Calculated properties

Task: estimate the PET-OMAD-S (machine-learned potential) result for tetragonal calcium lanthanum germanide Ca3LaGe8 (space group P-4m2, No. 115).
Answer: average volume per atom 23.0 Å³ per atom

Q: What does r2SCAN+D3(BJ)-ATM give for rock-salt MgS (at 2.5 GPa)?
A: The average volume per atom is 16.9 Å³ per atom.
Experiment gives MgS (Fm-3m) at ambient pressure a volume of 17.61 Å³/atom (diffraction).

Q: What does DFT-LDA give for In2GaAs3 (space group Imm2)?
A: The average volume per atom is 25.7 Å³ per atom.

Task: estimate the PET-OMat-S (machine-learned potential) result for tetragonal Ca2SbTaO6 (space group I4/m, No. 87) (at 4 GPa).
Answer: average volume per atom 13.6 Å³ per atom

Q: What does PET-OMat-S (machine-learned potential) give for rhombohedral bismuth ruthenium iron oxide Bi2RuFeO6 (space group R3, No. 146) (+2% biaxial strain in the (0001) plane)?
A: The average volume per atom is 13.4 Å³ per atom.

Task: estimate the DFT (PBEsol) result for pyrochlore Bi2Sn2O7 (space group Fd-3m) (at 3 GPa).
Answer: average volume per atom 13.4 Å³ per atom

Task: estimate the PET-OMat-S (machine-learned potential) result for Cr3Si-type Nb3Al.
Answer: average volume per atom 17.7 Å³ per atom

Task: estimate the PET-OMat-S (machine-learned potential) result for monoclinic platinum palladium nickel silicide PtPdNi2Si4 (space group Pm, No. 6) (+1.6% biaxial strain in the (001) plane).
Answer: average volume per atom 13.9 Å³ per atom

Task: estimate the SevenNet-l3i5 (machine-learned potential) result for PbNbO3 (space group Pm-3m).
Answer: average volume per atom 14.0 Å³ per atom

Task: estimate the PET-OMAD-S (machine-learned potential) result for cubic platinum germanide PtGe (space group P213, No. 198).
Answer: average volume per atom 16.0 Å³ per atom
Measurements on PtGe (Pnma) find a volume of 16.14 Å³/atom (diffraction).

Task: estimate the DFT (PBE) result for Pt2Bi (space group P4/nmm).
Answer: average volume per atom 20.1 Å³ per atom

Task: estimate the MACE-MPA-0 (machine-learned potential) result for ZrCoBi (space group F-43m).
Answer: average volume per atom 20.0 Å³ per atom

Q: What does PET-OMAD-S (machine-learned potential) give for tetragonal WGeSi (space group I4mm, No. 107) (+1.5% biaxial strain in the (001) plane)?
A: The average volume per atom is 14.5 Å³ per atom.

Q: What does MACE-MPA-0 (machine-learned potential) give for LaMnSi2 (space group Cmcm) (+2% biaxial strain in the (010) plane)?
A: The average volume per atom is 19.5 Å³ per atom.
When unstrained LaMnSi2 (Cmcm) is measured, the volume is 18.86 Å³/atom (293 K, diffraction).

Q: What does SevenNet-l3i5 (machine-learned potential) give for rhombohedral hafnium zirconium titanium nitride HfZr2Ti2N5 (space group R-3m, No. 166) (-0.8% biaxial strain in the (0001) plane)?
A: The average volume per atom is 11.1 Å³ per atom.

Q: What does DFT (PBEsol) give for CsVBr3 (space group P63/mmc) (no spin)?
A: The average volume per atom is 28.5 Å³ per atom.
In the lab, CsVBr3 (P63/mmc) shows a volume of 31.36 Å³/atom (diffraction).